Calculated properties

## CsFeMo2O8 (P-3m1, No. 164)
DFT-r2SCAN results
mean atomic volume: 18.9 Å3/atom

## Mg2CoNi3 (P63/mmc), no spin
DFT-r2SCAN results
mean atomic volume: 12.7 Å3/atom

## Ba4Mn3N6 (Pbcn, No. 60)
DFT-r2SCAN results
mean atomic volume: 17.2 Å3/atom

## Ti (P6/mmm)
DFT-r2SCAN results
mean atomic volume: 17.0 Å3/atom
experiment: Ti (P63/mmc): volume = 17.66 Å³/atom (diffraction)

## RbGd3O4F2 (P21/m)
r2SCAN+rVV10 results
mean atomic volume: 15.9 Å3/atom

## Dy2MgSi2 (P4/mbm, No. 127)
DFT-r2SCAN results
mean atomic volume: 21.5 Å3/atom
experiment: volume = 21.36 Å³/atom (diffraction)

## Li2AuSb (C2/c)
HSEsol results
mean atomic volume: 17.6 Å3/atom
experiment: Li2AuSb (F-43m): volume = 16.71 Å³/atom (diffraction)

## tungsten (Im-3m, No. 229)
DFT-r2SCAN results
mean atomic volume: 15.9 Å3/atom
experiment: volume = 15.85 Å³/atom (298 K, diffraction)

## Ca2Bi2TeCl5 (P-3m1, No. 164)
r2SCAN+rVV10 results
mean atomic volume: 30.2 Å3/atom

## O1-cobalt dioxide
r2SCAN+U+rVV10 results
mean atomic volume: 9.8 Å3/atom
experiment: CoO2 (Cm): volume = 10.12 Å³/atom (diffraction)

## Sc2CrO5 (Imm2, No. 44)
r2SCAN+U results
mean atomic volume: 12.3 Å3/atom

## Ra2YBiO6 (Fm-3m)
r2SCAN+rVV10 results
mean atomic volume: 16.2 Å3/atom

## La2MgAl2 (P4/mbm), no spin
DFT-r2SCAN results
mean atomic volume: 28.3 Å3/atom

## Li2TcO3 (C2/c, No. 15)
DFT-r2SCAN results
mean atomic volume: 8.9 Å3/atom

## La(OH)3·5H2O (Cm)
r2SCAN+rVV10 results
mean atomic volume: 9.3 Å3/atom

## LuCr3Se6 (R-3, No. 148)
r2SCAN+rVV10 results
mean atomic volume: 21.8 Å3/atom

## BeCO3 (P3121)
PBE0 results
mean atomic volume: 8.7 Å3/atom

## BaLa4Bi4Te (I4/mmm, No. 139)
DFT-r2SCAN results
mean atomic volume: 38.2 Å3/atom

## Fe5Rh3 (Im-3m)
DFT-r2SCAN results
mean atomic volume: 13.1 Å3/atom

## NaAlS2 (Pmc2_1, No. 26)
HSEsol results
mean atomic volume: 22.7 Å3/atom

## La2Ni6Zn11 (R32, No. 155)
DFT-r2SCAN results
mean atomic volume: 14.8 Å3/atom

## MgHgS2 (I-42d)
DFT-r2SCAN results
mean atomic volume: 24.2 Å3/atom

## RbLiCrO4 (P63)
r2SCAN+rVV10 results
mean atomic volume: 16.0 Å3/atom
experiment: volume = 16.89 Å³/atom (diffraction)

## AgZn2InTe4 (I-42m, No. 121)
DFT-r2SCAN results
mean atomic volume: 31.2 Å3/atom